Simulation summary

Ga2AlAs2Sb (Imm2, #44), -2.25% uniaxial deformation along [100] by GGA-PBEsol → lowest optical phonon at the zone centre (negative if imaginary) 57.73 cm⁻¹
PtPd2RuSi4 (Pm, #6) by SevenNet-l3i5 (machine-learned potential) → bulk modulus 171 GPa
Ba2Zr2Pt3O8 (I4/mmm, #139), keeping the Ba2Zr2Ni3O8 lattice by DFT-LDA → density of states within about 0.4 eV of the Fermi level 0.426 states/eV per atom
baddeleyite-type HfO2, +3% biaxial strain parallel to (001) by GGA-PBEsol → electron effective mass 1.39 m_e
Ti2TaMoCo8 (P3m1, #156) by EAM (force field) → lowest optical phonon at the zone centre (negative if imaginary) 54.35 cm⁻¹
SnSi2 (I4/mmm, #139), -1.5% biaxial strain parallel to (110) by GGA-PBEsol → density of states within about 0.2 eV of the Fermi level 0.454 states/eV per atom, mean Fermi velocity 12.86 10⁵ m/s, mean in-plane stress, positive in tension -2.660 GPa
SrCo2P2 (I4/mmm, #139) by GGA-PBEsol → lattice constant a 3.719 Å, lattice constant c 11.45 Å, density 5.609 g/cm³, mean distance to the nearest neighbour 2.377 Å, shortest distance from Co to its first shell of neighbours 2.187 Å, longest distance from Co to its first shell of neighbours 2.187 Å [measured: a = 3.794, c = 11.61 Å (ThCr2Si2 type)]
InAlO3 (P6_3/mmc, #194), at 1.5 GPa by GGA-PBEsol → lowest optical phonon at the zone centre (negative if imaginary) 91.48 cm⁻¹, mean electronic relative permittivity 3.935, long-wavelength refractive index (mean over directions) 1.984, birefringence (extraordinary less ordinary index) -0.051
WMoN2 (P-3m1, #164) by DFT-LDA (remark: doubtful: it includes the strain energy of another functional's geometry) → formation energy -0.72 eV/atom
CHf2O6 (C222, #21) by GGA-PBEsol → volume 17.5 Å³/atom
CuSn3O4 (P4mm, #99), keeping the CdSn3O4 lattice by rev-vdW-DF2 → density of states within about 0.2 eV of the Fermi level 0.241 states/eV per atom
HfGeO4 (P-4m2, #115), at 8 GPa by DFT-LDA → electron effective mass 0.25 m_e
pyrargyrite (Ag3SbS3) (R3c, #161), at 1.5 GPa by HSE → calculated smallest direct gap 2.116 eV
Ti2WAl5 (Pmm2), +2% biaxial strain in the (001) plane, other dimensions held by GGA-PBE → density of states within about 0.2 eV of the Fermi level 0.577 states/eV per atom
ScB5P6 (Amm2, #38) by GGA-PBE (remark: doubtful: it includes the strain energy of another functional's geometry) → formation energy 0.19 eV/atom
Te2MoO9 (P-3m1, #164) by GGA-PBE → volume 13.8 Å³/atom
SrNbO3 (P4/mbm, #127), +0.8% uniaxial deformation along [001] by PET-OMat-S (machine-learned potential) → volume 13.6 Å³/atom [measured: unstrained SrNbO3 (Pnma): volume = 13.07 Å³/atom (diffraction)]
SnZnSe2, sheet, keeping the SnZnS2 lattice by r²SCAN (remark: doubtful) → ionization potential 4.62 eV
ScInYN3 (C2/m, #12) by LAK → calculated smallest direct gap 1.742 eV
SrGeO3 (R32, #155), at 15 GPa by GGA-PBE → volume 11.9 Å³/atom [measured: SrGeO3 (C2/c) at ambient pressure: volume = 15.91 Å³/atom (293 K, diffraction)]
InBAsP (Pmn2_1, #31), -1.6% biaxial strain parallel to (001) by PET-OMAD-S+D3(BJ) (machine-learned potential) → volume 17.8 Å³/atom
MnFePd3Ni3 (P-4m2, #115), -2.4% biaxial strain parallel to (100) by GGA-PBEsol → lattice constant c 7.226 Å, density 10.25 g/cm³, mean distance to the nearest neighbour 2.502 Å, shortest distance from Mn to its first shell of neighbours 2.609 Å, longest distance from Mn to its first shell of neighbours 2.718 Å, strain normal to the (100) plane 2.885 %
anatase-type ZrO2 (I4_1/amd, #141) by r²SCAN → shear modulus (Hill average) 38.30 GPa, Young's modulus (Hill average) 107.5 GPa, energy relative to the P21/c structure 48.06 meV/atom, Poisson's ratio (Hill average) 0.404, longitudinal speed of sound in a polycrystal 7.061 km/s [measured: ZrO2 (monoclinic, P21/c): shear modulus = 97 GPa (polycrystal, extrapolated to zero porosity); ZrO2 (phase not stated): Young's modulus = 200 GPa, Poisson's ratio = 0.31 (engineering ceramic), longitudinal speed of sound = 7020 m/s, or 7.02 km/s (ceramic, sample density 5.70 g/cm3)]
Mg4ZnCdO6 (Pm, #6), +1% biaxial strain parallel to (001) by r²SCAN → longest distance from Mg to its first shell of neighbours 2.179 Å, strain normal to the (001) plane -0.536 %
HfB2 (P6/mmm, #191), keeping the NbB2 lattice by r²SCAN → mean distance to the nearest neighbour 2.008 Å, mean distance from the Hf site to its 12 nearest neighbours 2.443 Å
Nb2WMo (P2/m, #10) by PET-OMat-S (machine-learned potential) → formation energy -0.04 eV/atom
LaY3O6 (R3, #146) by GGA-PBEsol → electron effective mass 0.54 m_e
SnSb2O6 (R3, #146), ordering with R3 symmetry, 35% of pairs unlike by PBEsol0 → calculated band gap 2.35 eV
TiCo2Pd (P4mm) by EAM (force field) → lowest optical phonon at the zone centre (negative if imaginary) 126.6 cm⁻¹
WMoO6, sheet by r²SCAN (remark: doubtful) → ionization potential 8.60 eV
GeSi3 (P-4m2, #115), -1.5% biaxial strain parallel to (001) by GGA-PBEsol → energy relative to the unstrained cell 4.828 meV/atom, mean in-plane stress, positive in tension -2.514 GPa
MoP (P6_3/mmc, #194), -1.5% uniaxial deformation along [1-100] by GGA-PBEsol (remark: doubtful) → density of states at the Fermi level 0.437 states/eV per atom